Crystal & Symmetry & System & Functional & Remark & Result & observed \\
\hline
Hf$_{2}$AlO$_{5}$ & #63 & - & SG4 & - & calculated band gap E$_{g}$ 0.0 eV & - \\
CaSnCl$_{6}$ & #148 & - & HSE06 & - & bulk modulus B$_{0}$ 18 GPa & - \\
Ba$_{5}$Mg & #65 & - & HSE06 & - & isotropic aggregate V$_{S}$ 1.312 km s⁻¹; Debye temperature (elastic) 112.2 K & - \\
RhCuZn$_{4}$ & #12 & - & r²SCAN+SOC & - & average volume per atom 13 Å^3/atom & - \\
LaRh$_{2}$O$_{6}$ & #162 & +2.4% biaxial strain in (10$\bar{1}$0), no Poisson relaxation & r²SCAN & - & magnetic moment 0.3 μ_B/atom & - \\
AuCu & #221 & (001) biaxial strain, ε = +2.4% & r²SCAN & - & average volume per atom 15 Å^3/atom & unstrained AuCu (P4/mmm): volume = 14.39 Å³/atom (diffraction) \\
Ti5Ru3 & P4/mmm & - & HSE06 & - & E$_{form}$ -0.7 eV atom⁻¹ & - \\
C$_{38}$H$_{40}$Cl$_{6}$N$_{6}$O$_{2}$S$_{2}$ & #2 & at 2 GPa & r²SCAN+D3(BJ) & doubtful: the cell isn't fully relaxed; without LO-TO splitting & highest optical phonon frequency at Γ 3204 cm-1 & - \\